According to r2SCAN, L12 GeNi3 (external pressure of 4 GPa) (remark: doubtful) has a D(E) averaged from about 0.2 eV below to about 0.2 eV above EF of 0.476 states/eV per atom.
At the PW91 level, hexagonal close-packed zirconium shows a D(E) averaged from about 0.2 eV below to about 0.2 eV above EF of 1.030 states/eV per atom, a free-carrier plasma energy averaged over all directions of 3.967 eV, an unscreened plasma energy in the basal plane of 3.808 eV, an intraband plasma frequency ωp (E ∥ c) of 4.267 eV, a mean ρ0 × λ over crystal directions of 13.45 10⁻¹⁶ Ω m² and a (ρλ)_ab of 15.92 10⁻¹⁶ Ω m².
According to PBEsol, face-centered cubic aluminum (uniaxial strain ε = +0.5% along [110]) has a D(E) averaged from about 0.2 eV below to about 0.2 eV above EF of 0.386 states/eV per atom, an average vF of 14.90 10⁵ m/s, a free-carrier plasma energy averaged over all directions of 12.44 eV, a mean ρ0 × λ over crystal directions of 5.009 10⁻¹⁶ Ω m², an energy difference ΔE with respect to the unstrained lattice of 0.232 meV/atom and a uniaxial stress (tension positive) of 0.738 GPa. When unstrained Al (Fm-3m) is measured, the plasma energy is 14.98 eV and the product of resistivity and mean free path is 7.6 10⁻¹⁶ Ω m² (single crystal, by Fuchs' model, residual resistivity against thickness).
At the LDA level, hcp Ag (P63/mmc) shows a D(E) averaged from about 0.2 eV below to about 0.2 eV above EF of 0.269 states/eV per atom, an average vF of 13.68 10⁵ m/s, a free-carrier plasma energy averaged over all directions of 9.349 eV, an unscreened plasma energy in the basal plane of 9.359 eV, an intraband plasma frequency ωp (E ∥ c) of 9.331 eV and a mean ρ0 × λ over crystal directions of 7.938 10⁻¹⁶ Ω m². As measured, Ag (Fm-3m) has a plasma energy of 9 eV, a plasma energy of 9.2 eV (optical constants) and a plasma energy of 9.01 eV (Drude fit by eye to infrared optical constants).
According to PBEsol, Heusler AlCu2Hf has a D(E) averaged from about 0.2 eV below to about 0.2 eV above EF of 0.300 states/eV per atom, an average vF of 7.682 10⁵ m/s, a Voigt–Reuss–Hill shear modulus of 55.07 GPa, a Hill-averaged Young's modulus of 146.9 GPa, an elastic constant C11 of 192.6 GPa and an elastic constant C12 of 123.9 GPa.
At the PBEsol level, Mo3Ta (Cmmm) shows a D(E) averaged from about 0.2 eV below to about 0.2 eV above EF of 0.467 states/eV per atom, an average vF of 7.157 10⁵ m/s, a free-carrier plasma energy averaged over all directions of 7.204 eV and a mean ρ0 × λ over crystal directions of 8.382 10⁻¹⁶ Ω m².
At the PBE+D3 level, Be (beryllium) (P63/mmc) (external pressure of 2.5 GPa) shows a D(E) averaged from about 0.2 eV below to about 0.2 eV above EF of 0.057 states/eV per atom, a free-carrier plasma energy averaged over all directions of 5.808 eV, an unscreened plasma energy in the basal plane of 6.229 eV, an intraband plasma frequency ωp (E ∥ c) of 4.857 eV, a mean ρ0 × λ over crystal directions of 18.66 10⁻¹⁶ Ω m² and a (ρλ)_ab of 16.57 10⁻¹⁶ Ω m².
At the PBE level, CHfZr2 (P63/mmc) shows a D(E) averaged from about 0.2 eV below to about 0.2 eV above EF of 0.522 states/eV per atom.